AgBF5 (P4/n): theory against experiment

Lattice constant c. Calculations give 4.026 Å with r²SCAN. In the lab it is 4.012 Å (diffraction).

Lattice constant a. Calculations give 6.604 Å with r²SCAN. Measurements give 6.699 Å (diffraction).

Volume. Calculations give 12.62 Å³/atom with r2SCANh, 12.63 Å³/atom with r²SCAN, 12.21 Å³/atom with r2SCAN+rVV10, 13.85 Å³/atom with GGA-PBE, 12.77 Å³/atom with GGA-PBEsol and 13.6 Å³/atom with SevenNet-l3i5 (machine-learned potential). Experiment gives 12.86 Å³/atom (diffraction).